Within PBE+D3(BJ), a sheet of Bi2Te3 (R-3m) (2 layers) is found to have an IP of 4.98 eV. In experiments on Bi2Te3 (R-3m), the ionisation energy is 5.3 eV (photoemission threshold). A sheet of CdTiCl6 (C2) (1 layer) was studied in PBE+D3(BJ), where its IP equals 7.79 eV. A (001)-oriented surface of tetragonal lithium scandate (LiScO$_2$) (#92) (thickness t = 6.6 Å) was studied in r²SCAN, where its IP equals 5.20 eV. Within GGA-PBE, the zinc-blende ZnSe (110) surface (thickness t = 14.2 Å) is found to have an IP of 5.68 eV. In the lab, it shows an ionisation energy of 6.82 eV ((110) face). Within LDA, the (100) surface of SnSi3 (P2/m) (22.8 Å film, hydrogen-capped) is found to have an IP of 4.42 eV. Within rev-vdW-DF2, the rhombohedral PbSSeSn (11-20) surface (#160) (thickness t = 4.2 Å) is found to have an IP of 4.86 eV. Within GGA-PBE, the trigonal SSe$_2$TeZn$_4$ (11-20) surface (#156) (thickness t = 8.2 Å) is found to have an IP of 5.57 eV. A two-dimensional structure of monoclinic ordered Hf$_{0.75}$Zr$_{0.25}$Se$_2$ (#10) (2 layers thick) was studied in PBE+D3(BJ), where its IP equals 5.45 eV.